Compound  Symmetry  Functional  Mean atomic volume [Å^3/atom]  observed
trigonal AgAlS₂  P3m1  DFT (r2SCAN)  18  volume = 18.14 Å³/atom (diffraction)